First-principles data

Q: What does PBE+D3(BJ) give for WSnS3Se [Pm]?
A: The volume is 21.2 Å³/atom.

Task: estimate the SevenNet-l3i5 (machine-learned potential) result for ordered MnS0.5Se0.5 [P-6m2] (+1% [1-100] uniaxial strain) (remark: doubtful: it relaxed to a cell whose proportions differ from the given one's by over 8%).
Answer: volume 18.1 Å³/atom

Task: estimate the PBEsol result for AcN [P63mc].
Answer: volume 24.2 Å³/atom

Q: What does PBE give for Mn3GaN [Pm-3m]?
A: The volume is 10.8 Å³/atom.
In the lab, it shows a volume of 11.85 Å³/atom (diffraction).

Q: What does PBE+U give for CsMn2Ta3O10 [P4/mmm]?
A: The volume is 14.9 Å³/atom.

Q: What does PBEsol give for CsOs2O6 [Fd-3m]?
A: The volume is 14.4 Å³/atom.

Q: What does SevenNet-l3i5 (machine-learned potential) give for In2Al4As4BiP [P3m1]?
A: The volume is 26.6 Å³/atom.

Task: estimate the r2SCAN result for ilmenite-type LiNbO3 [R-3].
Answer: volume 11.1 Å³/atom
As measured, LiNbO3 (R-3) has a volume of 11.26 Å³/atom (diffraction).

Task: estimate the MACE-MPA-0 (machine-learned potential) result for GaAlNSb [Pmm2] (remark: doubtful: it relaxed to a cell whose proportions differ from the given one's by over 8%).
Answer: volume 18.5 Å³/atom

Q: What does SevenNet-l3i5 (machine-learned potential) give for SrCaRu2O6 [I-42m]?
A: The volume is 12.2 Å³/atom.

Q: What does PBEsol give for ordered Ga1.5Al0.5O3 [Cm] (under 3 GPa pressure)?
A: The volume is 10.1 Å³/atom.

Q: What does PBE give for Cu6SbAsS8 [Pm]?
A: The volume is 19.3 Å³/atom.

Task: estimate the PET-OMat-S (machine-learned potential) result for In4Al2P3Sb3 [Cm].
Answer: volume 29.0 Å³/atom

Q: What does PET-MAD-S 1.6+D3(BJ) (machine-learned potential) give for ordered Mg0.75Zn0.25O [R-3m]?
A: The volume is 9.3 Å³/atom.

Q: What does r2SCAN give for NbVN2 [Pmm2]?
A: The volume is 9.7 Å³/atom.

Q: What does r2SCAN give for Ti3Ta2Cu5 [P3m1]?
A: The volume is 14.9 Å³/atom.

Q: What does MACE-MPA-0 (machine-learned potential) give for Ga3AsP2 [Imm2]?
A: The volume is 21.7 Å³/atom.

Task: estimate the PBEsol result for Zr4IrCu3 [P4/mmm].
Answer: volume 17.0 Å³/atom

Task: estimate the PET-OMat-S (machine-learned potential) result for Ti4MoCN4 [R3m].
Answer: volume 9.8 Å³/atom

Q: What does CHGNet 0.3.0 (machine-learned potential) give for NaMnSb [P4/nmm] (-2% uniaxial strain along [110])?
A: The volume is 24.1 Å³/atom.

Q: What does MACE-MPA-0+D3(BJ) (machine-learned potential) give for NaSb2NbO6 [P4mm]?
A: The volume is 14.5 Å³/atom.

Task: estimate the revTPSS result for ordered Si0.5Ge0.125Sn0.375 [Cmm2] ((001) plane strained biaxially by +0.8%).
Answer: volume 25.8 Å³/atom

Task: estimate the PBEsol result for rhombohedral Ba2BiTaO6.
Answer: volume 15.7 Å³/atom

Task: estimate the MACE-MPA-0 (machine-learned potential) result for InSbO4 [P-4m2].
Answer: volume 11.6 Å³/atom

Q: What does PET-MAD-S 1.6 (machine-learned potential) give for Zr2NbN3 [Immm]?
A: The volume is 11.7 Å³/atom.

Q: What does LDA give for NbSSe [P63mc]?
A: The volume is 19.6 Å³/atom.

Task: estimate the PBEsol result for ordered Hf1.5Zr1.5C2 [P3m1].
Answer: volume 15.1 Å³/atom

Q: What does GFN1-xTB (tight binding) give for Si4Ge3C [P-43m] (-0.5% [111] uniaxial strain)?
A: The volume is 19.4 Å³/atom.

Task: estimate the LDA result for MgMn2S4 [Fd-3m] (-4.5% [110] uniaxial strain).
Answer: volume 16.3 Å³/atom

Task: estimate the MACE-MPA-0 (machine-learned potential) result for ScTi3C4 [Cmmm].
Answer: volume 10.8 Å³/atom

Task: estimate the CHGNet 0.3.0 (machine-learned potential) result for LaCeO3 [P3m1] ((0001) plane strained biaxially by +1.6%).
Answer: volume 16.2 Å³/atom

Q: What does PBEsol give for RuPt [P-6m2] (under 6 GPa pressure)?
A: The volume is 13.9 Å³/atom.